Computed values

compound & symmetry & system & functional & remark & result & measured \\
\hline
RhLaLi2O4 & P2/m, monoclinic & - & SevenNet-l3i5 (machine-learned potential) & - & K_0 72 GPa & - \\
Na2GeMoN4 & I-4, tetragonal & - & DFT-PBEsol & without LO-TO splitting & highest-frequency Γ mode without LO–TO splitting 959 cm⁻¹ & - \\
C15 Laves phase V2Ta & - & +1.6% equibiaxial strain in (111) & HISS & - & frequency of the lowest Γ-point optical mode (negative values denote imaginary frequencies) 100.9 cm⁻¹ & - \\
Mg3Cd2HgTe6 & P3m1 & - & DFT-PBEsol & - & ΔH_f -0.55 eV per atom & - \\
CaZn2Bi2 & C2/m & - & DFT-HSE06 & - & volume per atom 27.7 Å³/atom & - \\
Rb3SbF6 & R3, rhombohedral & - & PBEsol+D3 & doubtful & reciprocal of the direction-averaged inverse hole effective mass 5.601 m_e & - \\
AgCu3Cl4 & I-42m, tetragonal & - & HISS & - & electron effective mass 0.35 m_e & - \\
ScO2 & C2/m & +3% uniaxial strain along [100], other dimensions held & DFT-r2SCAN & - & calculated E_g^dir 3.891 eV & - \\
Rb2H2S & I4/mmm, tetragonal & - & PET-OMAD-S (machine-learned potential) & without LO-TO splitting & highest-frequency Γ mode without LO–TO splitting 4039 cm⁻¹ & - \\
ordered Ta0.5Nb0.5Mo & P4/mmm, tetragonal & - & PET-OMAD-S (machine-learned potential) & without LO-TO splitting & highest-frequency Γ mode without LO–TO splitting 244 cm⁻¹ & - \\
PdAl & P213 & - & DFT-r2SCAN & without LO-TO splitting & highest-frequency Γ mode without LO–TO splitting 339 cm⁻¹ & - \\
Ag5Sr & P6/mmm, hexagonal & -1.5% equibiaxial strain in (11-20) & DFT-r2SCAN & without LO-TO splitting & highest-frequency Γ mode without LO–TO splitting 189 cm⁻¹ & - \\
Cd4Zn2Se3STe2 & C2 & - & DFT-HSE06 & - & ρ_calc 5.398 g cm⁻³; mean NN distance 2.571 Å; unit cell dimension a 6.086 Å; lattice constant b 18.35 Å; c-axis length 6.086 Å; interaxial angle β in the conventional cell 90.61 ° & - \\
lead metatantalate (PbTa2O6) & P4/mmm, tetragonal & +2.25% axial strain in the [001] direction & DFT (LDA) & - & ε_∞ (isotropic average) 6.098; polarization-averaged long-wavelength refractive index 2.469; birefringence (n_e − n_o) -0.099 & - \\
Rb2SCl6 & Fm-3m, cubic & +1% axial strain in the [111] direction & PBEsol+D3(BJ) & - & volume per atom 24.7 Å³/atom & - \\
Sn5GeSi4C2 & Cm, monoclinic & - & DFT-r2SCAN & - & volume per atom 21.8 Å³/atom & - \\
ZnRbAs & P63/mmc, hexagonal & in the unit cell of KZnAs & DFT-HSE06 & - & calculated E_g^dir 1.263 eV & - \\
In2H2O2SeS & Pm, monoclinic & - & DFT-r2SCAN & doubtful & reciprocal of the direction-averaged inverse hole effective mass 0.528 m_e & - \\
Ba4P2ClBr & P2/m, monoclinic & - & PET-OMAD-S+D3(BJ) (machine-learned potential) & - & volume per atom 33.5 Å³/atom & - \\
AlWO4 & Cmmm, orthorhombic & +2% equibiaxial strain in (001) & DFT-r2SCAN & without LO-TO splitting & highest-frequency Γ mode without LO–TO splitting 843 cm⁻¹ & - \\
Al4AgNiIr2 & Cmmm, orthorhombic & - & DFT-PBEsol & without LO-TO splitting & highest-frequency Γ mode without LO–TO splitting 391 cm⁻¹ & - \\
BiK2LiBr6 & R-3, rhombohedral & in the unit cell of LiK2BiCl6 & PET-MAD-S 1.6 (machine-learned potential) & without LO-TO splitting & highest-frequency Γ mode without LO–TO splitting 327 cm⁻¹ & - \\
AlSbO3 & R3m, rhombohedral & - & DFT-r2SCAN & - & volume per atom 11.3 Å³/atom & - \\
InSc3Sr2O8 & Cm, monoclinic & +0.75% equibiaxial strain in (100) & DFT-PBEsol & without LO-TO splitting & highest-frequency Γ mode without LO–TO splitting 639 cm⁻¹ & - \\
thorianite (thorium oxide) & - & -2.25% axial strain in the [111] direction & DFT-r2SCAN & - & volume per atom 14.5 Å³/atom & unstrained ThO2 (Fm-3m): volume 14.57 Å³/atom (diffraction) \\
W8MoTa & P-1, triclinic & - & r2SCAN+SOC & - & DOS within ~0.2 eV of E_F 0.363 states/eV per atom & - \\
K3FrCl4 & Cmmm, orthorhombic & - & DFT-r2SCAN & without LO-TO splitting & highest-frequency Γ mode without LO–TO splitting 163 cm⁻¹ & - \\
NbP4 & C2/c, monoclinic & - & DFT-HSE06 & - & volume per atom 17.1 Å³/atom & - \\
rhombohedral lanthanum aluminum oxide & - & +1.6% strain along [0001], no Poisson relaxation & HISS & - & calculated E_g 6.05 eV & unstrained LaAlO3 (perovskite, R-3c): band gap 5.6 eV \\
Ag2RbKCs2Sb2 & Pm, monoclinic & - & DFT (LDA) & doubtful: it includes the strain energy of another functional's geometry & E_mix (ref. CsRbAgSb and CsKAgSb, both Ama2) -0.401 meV per atom & - \\
HfLaSbO6 & P312, trigonal & - & DFT-r2SCAN & - & ρ_calc 6.843 g cm⁻³; mean NN distance 2.056 Å; unit cell dimension a 5.394 Å; c-axis length 5.153 Å; mean bond length between the Hf site and its 6 nearest neighbours 2.086 Å & - \\
BiRbTe2 & R-3m, rhombohedral & - & LDA (VWN) & - & calculated E_g^dir 1.164 eV & - \\